DFT results

Q: What does PET-OMAD-S (machine-learned potential) give for intermetallic TiNb2Al in P4/mmm, no. 123?
A: The elastic constant C44 is 42.29 GPa and the Poisson's ratio (Hill average) is 0.415.

Q: What does PET-OMat-S (machine-learned potential) give for intermetallic TiW2 in I4/mmm, no. 139?
A: The elastic constant C44 is 49.13 GPa, the Poisson's ratio (Hill average) is 0.371, the longitudinal speed of sound in a polycrystal is 4.457 km/s, the transverse speed of sound in a polycrystal is 2.018 km/s and the elastic Debye temperature is 267.9 K.

Task: estimate the PET-OMAD-S (machine-learned potential) result for titanium diboride in P6/mmm, no. 191 (with the lattice vectors of MgB2).
Answer: elastic constant C44 150.0 GPa, Poisson's ratio (Hill average) 0.094, longitudinal speed of sound in a polycrystal 10.01 km/s, transverse speed of sound in a polycrystal 6.699 km/s and elastic Debye temperature 1030 K
When unstrained TiB2 (AlB2 type, P6/mmm) is measured, the Poisson's ratio is 0.11. When unstrained TiB2 (P6/mmm) is measured, the C44 is 263.2 GPa (single crystal, 300 K, rectangular parallelepiped resonance), the longitudinal speed of sound is 10.9 km/s (ceramic, density 4.48 g/cm3), the transverse speed of sound is 7300 m/s (ceramic, about 1% porous, ultrasonic) and the Debye temperature is 1217 K (from elastic constants, resonant ultrasound spectroscopy).

Task: estimate the DFT (PBEsol) result for fluorite-type scandium dihydride in Fm-3m, no. 225.
Answer: elastic constant C44 81.79 GPa, Poisson's ratio (Hill average) 0.235, longitudinal speed of sound in a polycrystal 8.055 km/s, transverse speed of sound in a polycrystal 4.741 km/s and elastic Debye temperature 757.5 K

Q: What does PET-OMAD-S (machine-learned potential) give for hexagonal-diamond germanium (P = 6 GPa)?
A: The elastic constant C44 is 37.28 GPa, the Poisson's ratio (Hill average) is 0.288, the longitudinal speed of sound in a polycrystal is 5.109 km/s, the transverse speed of sound in a polycrystal is 2.789 km/s and the elastic Debye temperature is 335.3 K.
Measurements on Ge (Fd-3m) at ambient pressure find a longitudinal speed of sound of 5.18 km/s (293 K) and a transverse speed of sound of 3.1 km/s (293 K). Measurements on Ge (diamond, Fd-3m) at ambient pressure find a Poisson's ratio of 0.27 (300 K). Measurements on Ge (phase not stated) at ambient pressure find a Debye temperature of 374 K (low temperature limit).

Q: What does optB86b-vdW give for NaTl-type LiZn in Fd-3m, no. 227?
A: The elastic constant C44 is 47.60 GPa, the Poisson's ratio (Hill average) is 0.246, the longitudinal speed of sound in a polycrystal is 4.379 km/s, the transverse speed of sound in a polycrystal is 2.541 km/s and the elastic Debye temperature is 345.2 K.

Task: estimate the MACE-MPA-0 (machine-learned potential) result for intermetallic Ru3Cu in P-6m2, no. 187.
Answer: elastic constant C44 96.91 GPa, Poisson's ratio (Hill average) 0.292, longitudinal speed of sound in a polycrystal 6.111 km/s, transverse speed of sound in a polycrystal 3.312 km/s and elastic Debye temperature 461.6 K

Q: What does DFT-LDA give for HgZnSSe in P3m1, no. 156?
A: The elastic constant C44 is 19.22 GPa, the Poisson's ratio (Hill average) is 0.352, the longitudinal speed of sound in a polycrystal is 3.699 km/s, the transverse speed of sound in a polycrystal is 1.766 km/s and the elastic Debye temperature is 208.3 K.

Task: estimate the PET-MAD-S 1.6 (machine-learned potential) result for the hafnium molybdenum nitride HfMo3N4 in P-6m2, no. 187.
Answer: elastic constant C44 137.1 GPa, Poisson's ratio (Hill average) 0.272, longitudinal speed of sound in a polycrystal 6.619 km/s, transverse speed of sound in a polycrystal 3.703 km/s and elastic Debye temperature 563.3 K

Task: estimate the MACE-MPA-0 (machine-learned potential) result for intermetallic Ti2CuIn in I4/mmm, no. 139.
Answer: elastic constant C44 89.48 GPa, Poisson's ratio (Hill average) 0.323, longitudinal speed of sound in a polycrystal 4.889 km/s, transverse speed of sound in a polycrystal 2.500 km/s and elastic Debye temperature 324.4 K

Task: estimate the PET-OMAD-S (machine-learned potential) result for the indium gallium nitride In2GaN3 in P-3m1, no. 164.
Answer: elastic constant C44 96.71 GPa, Poisson's ratio (Hill average) 0.285, longitudinal speed of sound in a polycrystal 6.082 km/s, transverse speed of sound in a polycrystal 3.337 km/s and elastic Debye temperature 490.2 K

Q: What does PET-OMAD-S (machine-learned potential) give for the indium aluminum nitride InAl2N3 in P3m1, no. 156?
A: The elastic constant C44 is 69.93 GPa, the Poisson's ratio (Hill average) is 0.289, the Vickers hardness (empirical estimate) is 12.55 GPa, the longitudinal speed of sound in a polycrystal is 7.621 km/s, the transverse speed of sound in a polycrystal is 4.149 km/s and the elastic Debye temperature is 600.5 K.

Task: estimate the DFT (PBE) result for zinc-blende BP in F-43m (at 10 GPa).
Answer: elastic constant C44 203.6 GPa, Poisson's ratio (Hill average) 0.159, longitudinal speed of sound in a polycrystal 11.76 km/s, transverse speed of sound in a polycrystal 7.486 km/s and elastic Debye temperature 1098 K
Measurements on BP (F-43m) at ambient pressure find a Poisson's ratio of 0.15 (polycrystal, derived from nanoindentation modulus and X-ray bulk modulus) and a Debye temperature of 985 K. Measurements on BP (zincblende, F-43m) at ambient pressure find a C44 of 160 GPa (298 K, Brillouin scattering).

Q: What does DFT (PBE) give for B2 CuY?
A: The elastic constant C44 is 36.58 GPa, the Poisson's ratio (Hill average) is 0.285, the longitudinal speed of sound in a polycrystal is 4.411 km/s, the transverse speed of sound in a polycrystal is 2.421 km/s and the elastic Debye temperature is 290.8 K.
In experiments on it, the C44 is 32.3 GPa (300 K, experiment quoted from Morris et al. 2004) and the Poisson's ratio is 0.3 (from measured elastic constants). In experiments on CuY (Pnma), the Debye temperature is 260 K (calorimetric, calorimetry 2-80 K).

Q: What does PET-MAD-S 1.6 (machine-learned potential) give for Nb4Si2CN in P-3m1, no. 164?
A: The elastic constant C44 is 181.1 GPa, the Poisson's ratio (Hill average) is 0.284, the longitudinal speed of sound in a polycrystal is 7.152 km/s, the transverse speed of sound in a polycrystal is 3.928 km/s and the elastic Debye temperature is 543.8 K.

Q: What does DFT (PBE) give for B2 WMo in Pm-3m?
A: The elastic constant C44 is 122.0 GPa, the Poisson's ratio (Hill average) is 0.294, the longitudinal speed of sound in a polycrystal is 5.641 km/s, the transverse speed of sound in a polycrystal is 3.047 km/s and the elastic Debye temperature is 402.0 K.

Task: estimate the DFT (PBEsol) result for rock-salt ZrC in Fm-3m.
Answer: elastic constant C44 152.9 GPa, Poisson's ratio (Hill average) 0.212, longitudinal speed of sound in a polycrystal 8.282 km/s, transverse speed of sound in a polycrystal 5.007 km/s and elastic Debye temperature 705.5 K
When it is measured, the C44 is 159.3 GPa (cubic, single crystal, 298 K), the Poisson's ratio is 0.192, the longitudinal speed of sound is 8.24 km/s (298 K) and the Debye temperature is 649 K (calorimetric, per gram-atom basis, average or preferred value, low-temperature heat capacity).

Task: estimate the DFT (PBEsol) result for CsCl-type LaCd in Pm-3m (at 2 GPa).
Answer: elastic constant C44 40.13 GPa and Poisson's ratio (Hill average) 0.356

Q: What does r2SCAN meta-GGA give for Ag2CuAl in I-4m2?
A: The elastic constant C44 is 54.68 GPa, the Drude plasma energy (mean over directions) is 8.472 eV, the Drude plasma energy (in the basal plane) is 8.847 eV, the Drude plasma energy (along c) is 7.667 eV, the resistivity times mean free path, ρλ (mean over directions) is 8.501 10⁻¹⁶ Ω m² and the resistivity times mean free path, ρλ (in the basal plane) is 7.905 10⁻¹⁶ Ω m².

Task: estimate the PET-OMAD-S (machine-learned potential) result for CsLaS2 in R-3m.
Answer: elastic constant C44 19.93 GPa, Poisson's ratio (Hill average) 0.304, longitudinal speed of sound in a polycrystal 3.738 km/s, transverse speed of sound in a polycrystal 1.984 km/s and elastic Debye temperature 209.2 K

Q: What does PET-OMat-S (machine-learned potential) give for intermetallic Ir2RhAg in P3m1, no. 156?
A: The elastic constant C44 is 53.64 GPa, the Poisson's ratio (Hill average) is 0.317, the longitudinal speed of sound in a polycrystal is 4.475 km/s, the transverse speed of sound in a polycrystal is 2.315 km/s and the elastic Debye temperature is 312.2 K.

Task: estimate the DFT-LDA result for the sodium lithium arsenide NaLi2As in Fm-3m, no. 225.
Answer: elastic constant C44 36.39 GPa, Poisson's ratio (Hill average) 0.198, longitudinal speed of sound in a polycrystal 5.168 km/s, transverse speed of sound in a polycrystal 3.171 km/s and elastic Debye temperature 417.7 K

Task: estimate the PET-OMAD-S (machine-learned potential) result for matlockite-type BaFCl in P4/nmm, no. 129 (P = 1.5 GPa).
Answer: elastic constant C44 19.79 GPa, Poisson's ratio (Hill average) 0.328, longitudinal speed of sound in a polycrystal 4.066 km/s, transverse speed of sound in a polycrystal 2.055 km/s and elastic Debye temperature 244.9 K
Experimentally, BaFCl (P4/nmm) at ambient pressure has a C44 of 20.4 GPa (sound velocities).

Q: What does DFT (PBEsol) give for the vanadium niobium carbide VNbC in P3m1, no. 156?
A: The elastic constant C44 is 19.35 GPa, the Drude plasma energy (in the basal plane) is 2.762 eV, the resistivity times mean free path, ρλ (mean over directions) is 18.67 10⁻¹⁶ Ω m² and the resistivity times mean free path, ρλ (in the basal plane) is 19.00 10⁻¹⁶ Ω m².